Computed values

formula; symmetry; theory; remark; net magnetic moment μ [μB/atom]; experimental value
γ-TiAl; P4/mmm; PBE0; in its own antiferromagnetic order; 0.00; -
CaIrO3; Cmcm; BEEF-vdW; in its own antiferromagnetic order; 0.00; saturation moment per atom = 0.008 μB (polycrystal, 5 K, SQUID magnetometry)
Yb2CdS4; Fd-3m; HSE06+D3; in its own antiferromagnetic order; 0.00; -
spinel cadmium chromium sulfide; Fd3̄m; OFR2; -; 0.86; net moment = 0.857 μB/atom (at 2 K, by SQUID magnetometry, on a single crystal)
Mn3Al2Si3O12; Ia-3d; hybrid DFT (HSE06); in its own antiferromagnetic order; 0.00; -
IrHo; Pm3̄m; DFT (PBE); 4f moments left out; 0.00; -
filled skutterudite Ru₄LaP₁₂; -; vdW-DF3-opt2; -; 0.00; -
TiOCl (titanium(III) oxychloride); Pmmn; r2SCAN+D3; in its own antiferromagnetic order; 0.00; -